DFT results

optB88-vdW run on Ta2VC3 (Immm) (remark: doubtful: it includes the strain energy of another functional's geometry) finished: formation energy = -0.6 eV/atom
EAM (force field) run on Co5Pt4Pd (P4/mmm) finished: elastic stiffness c44 = 97.43 GPa
DFT-LDA run on Ta2O5 (Cmmm), (010) surface, 19.4 Å film finished: surface energy σ = 0.9 J m⁻²
vdW-DF-cx run on NbNO (C2/m) finished: formation energy = -2.0 eV/atom
DFT (PBEsol) run on PdNiInSb, (100) slab, approximately 7 Å thick, indexed in the unit cell of the ordered structure finished: electron work function = 4.5 eV
DFT-LDA run on MgZnSnSiO6 (R3) (remark: doubtful: it includes the strain energy of another functional's geometry) finished: mixing energy relative to Zn2SnSiO6 and Mg2SnSiO6 in the R3 structure = -4.753 meV/atom
DFT-LDA run on AgSbBr4 (P2/m), neutral Ag vacancy (V_Ag), 24 atoms per supercell finished: calculated largest eigenvalue gap in the neighborhood of the Fermi level = 1.356 eV, calculated HOMO-LUMO gap = 0.068 eV
HSE06+D3(BJ) run on Sb2Se3 (Pnma), atomically thin sheet, 2-layer-thick film finished: E_vac − E_VBM = 5.3 eV; vs lab value: Sb2Se3 (orthorhombic, Pbnm setting, Pnma): ionisation energy = 5.13 eV ((100) face, XPS valence band edge and secondary electron cut-off)
PBE+D3(BJ) run on VS2 (P6_3/mmc), atomically thin sheet, 4-layer-thick film finished: mean NN distance = 2.341 angstrom, height difference Δz between the highest and lowest atoms = 20.48 angstrom, average layer spacing d_avg = 5.831 angstrom
DFT (PBE) run on Li3SbTe4 (P-43m), neutral Li vacancy (V_Li), 32 atoms per supercell finished: mean outward relaxation of the nearest neighbours around the defect = 0.131 angstrom, maximum host-atom displacement = 0.132 angstrom
DFT (PBEsol) run on InScO3(11-20) slab (P3m1), 8.4 Å thick finished: surface energy σ = 1.3 J m⁻²
r2SCAN meta-GGA run on SnPtTe4(100) slab (C2/m), 5.5 Å thick finished: E_vac − E_VBM = 5.2 eV
PBE+D3(BJ) run on Pt4SeS7 (P3m1) (remark: doubtful: it relaxed to a cell whose proportions differ from the given one's by over 8%) finished: B0 = 62 GPa
DFT (PBEsol) run on CuZnS2 (P3m1), neutral Li interstitial defect (Li_i), biaxial ε∥ = +2% on (0001), 36 atoms/cell finished: maximum host-atom displacement = 0.116 angstrom
PBE+D3(BJ) run on InGaTe2 (P6_3mc), atomically thin sheet, 1L nanosheet finished: directionally averaged hole effective mass (harmonic mean) = 0.242 m₀
DFT (PBEsol) run on Sr4Ti2TaNbO12 (I4/mmm) finished: volumetric mass density = 6.075 g/cm3, mean NN distance = 2.123 angstrom, length of lattice vector a = 5.609 angstrom, unit-cell parameter c = 15.85 angstrom, mean bond length at the Nb site for 6-fold coordination = 1.988 angstrom, mean bond length at the Ta site for 6-fold coordination = 1.981 angstrom